{"formula": "Sc2GeO5", "sg": "I4_1/amd", "xc": "DFT (PBEsol)", "V/N [Å3/atom]": 13.1, "experiment": "Sc2GeO5 (C2/c): volume 12.69 Å³/atom (diffraction)"}
{"formula": "Ga3NP2", "sg": "I-4m2", "xc": "DFT (r2SCAN)", "V/N [Å3/atom]": 17.0}